Computed values

At the r2SCAN+rVV10 level, ordered Hg0.25Zn0.75Te (space group I-42m, No. 121) shows a heat of formation of -0.4 eV/atom.
According to DFT (r2SCAN), Ti3C2O (space group P63/mmc) has a heat of formation of -1.6 eV/atom.
According to DFT (r2SCAN), MgZn2P2 (space group P-3m1, No. 164) (remark: without LO-TO splitting) has a highest optical phonon frequency at Γ of 302 1/cm.
According to G0W0 with spin-orbit coupling, CaTiGeO5 (space group Cc) has a calculated band-gap energy of 5.2 eV.
According to DFT (r2SCAN), zirconium diarsenide (space group I4/mmm, No. 139) has a mean atomic volume of 19 Å³ per atom. In experiments on ZrAs2 (Pnma), the volume is 18.87 Å³/atom (diffraction).
According to DFT (r2SCAN), ScMgPd3 (space group I4mm, No. 107) has a mean atomic volume of 16 Å³ per atom.
At the DFT (r2SCAN) level, Sr3Ta2O8 (space group Pm, No. 6) shows a heat of formation of -3.2 eV/atom.
According to DFT (r2SCAN), Ra3Pd2Hg4 (space group P-62m, No. 189) has a heat of formation of -0.5 eV/atom.
According to PBE against the same mixture, Na3TaTe4 (space group I-43m, No. 217) (compare: mixture) has a formation energy from competing phases (GGA-PBE) of 59 meV atom⁻¹.
At the r2SCAN, of the electrons alone, at long wavelengths level, TaO2(ClO2) (space group Pm, No. 6) shows an optical birefringence of 0.543 and a refr. index of 2.028.
According to DFT (PBEsol), NaZn4Al (space group P-6m2, No. 187) has a bulk resistivity at room temperature of 16 micro-ohm cm.
According to DFT (r2SCAN), K3InSiS4 (space group P21, No. 4) has a heat of formation of -1.2 eV/atom.
According to r2SCAN+rVV10, Nowotny–Juza LiMgAs has a density of 3.03 g/cc, a ΔE vs. competing phases of -90 meV atom⁻¹ and a cohesive energy Ec of 3.05 eV/atom.
According to hybrid DFT (HSE06), LiDyTi2O6 (space group Pmc21, No. 26) (remark: 4f levels left out) has a calculated smallest direct gap of 4.97 eV.
At the r2SCAN+rVV10 level, K2InTaSe4 (space group I-42m, No. 121) shows a density of 4.70 g/cc, a ΔE vs. competing phases of 89 meV atom⁻¹ and a cohesive energy Ec of 4.01 eV/atom.
According to hybrid DFT (HSE06), Mg3SbN (space group Pm-3m) has a calculated smallest direct gap of 1.56 eV, a calculated band gap including spin-orbit coupling of 1.25 eV, a density of 4.24 g/cc and a ΔE vs. competing phases of -51 meV atom⁻¹. Measurements on Mg3SbN (Pm-3m) find a smallest direct gap of 1.3 eV (film, 295 K, optical absorption onset).
According to r2SCAN+rVV10, ordered Hg0.25Cd0.75S (space group P-3m1, No. 164) has a total magnetic moment per atom of 0.0 μB/atom.
According to DFT (r2SCAN), Ba8CdGe3 (space group Pm, No. 6) has a total magnetic moment per atom of 0.0 μB/atom.
According to DFT (r2SCAN), Heusler Pd2ZrAl (space group Fm-3m) has a density of 8.30 g/cc, a cohesive energy Ec of 5.20 eV/atom and a density of states at the Fermi level of 0.64 per eV per atom.
According to PBEsol, harmonic, PdCuSn2 (space group P-3m1, No. 164) has a PBEsol frequency of the lowest zone-center optical mode (imaginary given as negative) of 119 1/cm, a PBEsol wavenumber of the highest mode at q = 0 with no LO-TO correction of 223 1/cm, a lowest cell-doubling zone-boundary phonon frequency from PBEsol (imaginary frequencies given as negative) of 45 1/cm, a most negative phonon frequency (PBEsol, 0 if no imaginary modes) of 0 1/cm, a maximum lattice vibrational frequency at the PBEsol level of 234 1/cm and a PBEsol mean phonon frequency ⟨ω⟩ of 128 1/cm.
According to hybrid DFT (HSE06), LiAuSe (space group Cmcm, No. 63) has a total magnetic moment per atom of 0.0 μB/atom.
According to r2SCAN+rVV10, an upper bound, Rb2NaAlBi2 (space group Ibam, No. 72) has an energy gain from the polar distortion of 0.0 meV atom⁻¹ and a ferroelectric switching barrier of 0.0 meV atom⁻¹.
According to r2SCAN+rVV10, Sn3TeSe5 (space group P31m, No. 157) has a density of 5.90 g/cc, a ΔE vs. competing phases of 18 meV atom⁻¹ and a cohesive energy Ec of 3.32 eV/atom.
At the DFT (r2SCAN) level, SrPd2Ge2 (space group I4/mmm, No. 139) shows a bulk resistivity at room temperature of 31 micro-ohm cm.